- GeTe (P63/mmc): PET-MAD-S 1.6 (machine-learned potential) single-crystal elastic constant C44 59.73 GPa, Poisson's ratio (Voigt–Reuss–Hill average) 0.189, longitudinal wave velocity of the polycrystalline aggregate 3.980 km/s, transverse acoustic velocity v_T in polycrystalline form 2.465 km/s, Debye temperature (elastic) 269.8 K; vs experimental value: GeTe (R3m): longitudinal speed of sound 3437 m/s, transverse speed of sound 1.8 km/s (polycrystal, resonant ultrasound spectroscopy); GeTe (rhombohedral, R3m): Poisson's ratio 0.25 (ceramic, 300 K, derived from ultrasonic sound velocities); GeTe (trigonal, distorted NaCl, R3m): Debye temperature 205 K (calorimetric, 3-D Debye fit to heat capacity, 50 K to room temperature)
- InAl3Sb2As2 (R3m), -2.25% biaxial strain in the (0001) plane: HSE06 calculated E_g (direct) 0.358 eV, strain energy 11.50 meV per atom, ⟨σ_∥⟩ (tension positive) -3.102 GPa
- BiSe2 (P-1), at 3 GPa: HSE06+D3(BJ) calculated energy gap 0.74 eV
- Mo5Ta3 (R32): MACE-MPA-0 (machine-learned potential) cell volume per atom 16.7 Å³/atom
- Fe2PtNi3 (R-3m): PBEsol cell volume per atom 11.5 Å³/atom
- BaPb3 (R-3m), ε_biax = +0.8% in the (0001) plane: r2SCAN N(E) within ~0.4 eV of E_F 0.475 states/eV per atom, strain energy 0.630 meV per atom, ⟨σ_∥⟩ (tension positive) 0.485 GPa
- L12 Pd3V, +3% strain applied along the [001] axis: PET-OMat-S (machine-learned potential) cell volume per atom 14.9 Å³/atom; vs experimental value: unstrained Pd3V (I4/mmm): volume 14.34 Å³/atom (diffraction)
- C4Nb2TaTi (P2/m): PET-OMat-S (machine-learned potential) compression modulus 285 GPa